Simulation summary

NiPb₂F₆ (P3̄m1)
functional: PBEsol+DMFT
maximum long-time d-shell magnetic moment in the paramagnetic phase: 1.924 μ_B
largest instantaneous d-shell magnetic moment: 1.944 μ_B

PdTiSc (P6̄2m)
functional: DFT (PBEsol)
cell volume per atom: 18.2 Å³ per atom

Ca2IrAlO6 (C2/m)
functional: DFT-LDA
net magnetization: 0.00 Bohr magnetons per atom

Ca₄SeTe₃ (Cmmm)
functional: PET-MAD-S 1.6 (machine-learned potential)
lowest zone-center optical phonon frequency (negative if imaginary): 60.50 cm-1

TlBa₂SbO₆ (Fm3̄m)
functional: HSE06 hybrid DFT
calculated band gap: 1.08 eV

Al₃CrZn₂O₈ (R3̄m)
functional: HSE06 hybrid DFT
calculated band gap: 5.17 eV

Cu₂YBaSi₂ (P3̄m1), fixed BaYCu₂Ge₂ cell
functional: DFT-LDA
DOS near E_F (about ±0.2 eV): 0.412 states/eV per atom

ZrHfB (P2/m), -1.6% (001) biaxial strain
functional: DFT (PBEsol)
cell volume per atom: 15.8 Å³ per atom

full-Heusler SnCo₂Ti
functional: DFT (PBEsol)
calculated band gap: 0.00 eV

HfO₃ (Cmcm)
functional: r²SCAN+D3(BJ)
calculated lowest direct bandgap: 3.838 eV

Cd₅FeZr₆ (Immm), under 4 GPa
functional: HSE06 hybrid DFT
cell volume per atom: 19.9 Å³ per atom

CrBO₄ (I4̄)
functional: BLYP
net magnetization: 0.17 Bohr magnetons per atom

dry ice (carbon dioxide), under 2 GPa
functional: v2-sregTM
remark: doubtful
hole conductivity effective mass (directional harmonic mean): 4.035 m0

Pb₅STe₄ (R3̄m), +1.5% (112̄0) biaxial strain
functional: PET-OMat-S (machine-learned potential)
strain energy: 3.055 meV per atom
average in-plane stress (tensile positive): 0.924 GPa

indium tantalate (InTaO₄) (Cmcm)
functional: r2SCAN meta-GGA
hole conductivity effective mass (directional harmonic mean): 1.465 m0

orthorhombic germanium monosulfide
functional: PBE0-1/3
E_onset (α = 10 μm⁻¹): 3.784 eV
589 nm reflectivity: 25.72 %
index of refraction n for 589 nm light: 3.058
index of refraction n for 193 nm light: 3.295
193 nm extinction coefficient: 2.768
measured: refractive index 3.5 (single crystal, 298 K, zero-frequency limit, electronic part only)

Au₂USi₂ (I4/mmm)
functional: PBEsol+SOC
DOS near E_F (about ±0.4 eV): 1.285 states/eV per atom
max. atomic spin moment m_s: 1.970 μ_B
magnitude of the largest atomic orbital magnetic moment: 2.636 μ_B
measured: ordered moment 0.9 μB (tetragonal ThCr2Si2 type, single crystal, for U, 2 K, single-crystal neutron diffraction with bulk magnetization)

TaCs₂Cl₄I₂ (I4/mmm)
functional: r2SCAN meta-GGA
mass density: 4.334 g/cm^3
average nearest-neighbor distance ⟨d_NN⟩: 2.812 Å
a-axis length: 7.858 Å
c: 10.45 Å
average distance from the Ta site to its 4 nearest neighbors: 2.406 Å

C₁₈Br₆ (Fdd2), under 1.5 GPa
functional: r²SCAN+D3(BJ)
a-axis length: 12.82 Å
cell length b: 21.29 Å
c: 12.33 Å
mass density: 2.745 g/cm^3
average nearest-neighbor distance ⟨d_NN⟩: 1.427 Å
shortest C–X distance (X in the first shell): 1.229 Å
measured: C18Br6 (Fdd2): a = 13.647, b = 21.689, c = 12.508 Å (150 K, diffraction, on the paper's own axes)

FeTi₂N (P6₃/mmc)
functional: PBEsol+SOC
net magnetization: 0.14 Bohr magnetons per atom

UAsSe (P4/nmm)
functional: rVV10
DOS near E_F (about ±0.2 eV): 1.421 states/eV per atom
spin polarisation near the Fermi level: 85.46 %
max. atomic spin moment m_s: 2.269 μ_B
measured: ordered moment 1.36 μB (for U, neutron diffraction)

Ti₆TeS (Pm)
functional: MS1
remark: doubtful: it includes the strain energy of another functional's geometry
ΔE relative to the Amm2 ordered structure (0% unlike pairs): 2.642 meV per atom

Pd₃TeSSe₄ (P3m1)
functional: vdW-DF-C09
DOS near E_F (about ±0.2 eV): 0.442 states/eV per atom

Rb2GeBr3Cl2I (P1)
functional: PET-MAD-S 1.6 (machine-learned potential)
incompressibility: 13 GPa